DFT results

Within RPBE, 3R-copper indium oxide is found to have a highest phonon frequency as q → 0 including the nonanalytic term of 639 1/cm.
FeB-type YNi was studied in r²SCAN+rVV10, where its lattice parameter along the a axis equals 7.150 Å, its b lattice parameter equals 4.063 Å and its unit-cell parameter c equals 5.463 Å. As measured, it has a = 7.12 Å (single crystal, single-crystal rotation and Weissenberg X-ray photographs, on the paper's own axes).
Within revPBE, A15 Cr3Ga (Pm-3n) is found to have a formation energy from the elements of 0.0 eV atom⁻¹. In experiments on it, the formation enthalpy is -47.2 kJ/mol (powder, 298 K, direct synthesis calorimetry).
Within PBE0, Reuss's bound, as under hydrostatic pressure, rhombohedral BFO (R3c) is found to have a B0 of 91 GPa. In the lab, it shows a bulk modulus of 100 GPa (powder, synchrotron XRD in a diamond anvil cell at room temperature).
perovskite calcium tin oxide was studied in HSE06, where its theoretical band gap equals 4.2 eV. Experiment gives it a band gap of 4.4 eV (orthorhombic perovskite).
Ag8SnSe6 (Pmn21) was studied in HSE06 (remark: it relaxed far from the starting structure), where its theoretical smallest direct gap equals 0.74 eV. Experimentally, it has a band gap of 0.82 eV.
NaB15 (Imma) was studied in LAK, where its theoretical smallest direct gap equals 0.06 eV.
Ba9SrTi10O30 (P4) was studied in PBEsol, where its theoretical band gap equals 1.9 eV.
Within vdW-DF-cx, alpha-MoSi2 (I4/mmm) is found to have an elastic stiffness constant C33 of 510 GPa, an elastic stiffness constant C44 of 200 GPa and an elastic stiffness constant C66 of 198 GPa. When MoSi2 (I4/mmm) is measured, the C33 is 514 GPa (C11b, single crystal, 0 K values), the C44 is 207 GPa (C11b, single crystal, 0 K values) and the C66 is 200 GPa (C11b, single crystal, 0 K values).
Within DD-r²SCANH with spin-orbit coupling, Ba2BiInS5 (Cmc21) (on the r2SCAN+rVV10 structure) is found to have a theoretical band gap of 2.4 eV. Measurements on it find a band gap of 1.55 eV (UV-vis-NIR optical absorption).
BaMn2Sb2 (I4/mmm) was studied in PBE, where its P-wave velocity equals 3.29 km/s, its vT equals 1.81 km/s and its θD equals 198 K. As measured, BaMn2Sb2 (I4/mmm) has a Debye temperature of 202 K (tetragonal ThCr2Si2-type, calorimetric, heat capacity).
pseudowollastonite-type strontium metasilicate was studied in revPBE, where its lattice parameter along the a axis equals 12.618 Å, its b lattice parameter equals 7.312 Å, its unit-cell parameter c equals 11.065 Å and its ∠(a, c) equals 111.74 deg. As measured, SrSiO3 (C2/c) has a = 12.305, b = 7.129, c = 10.861 Å (single crystal, single-crystal diffraction, on the paper's own axes).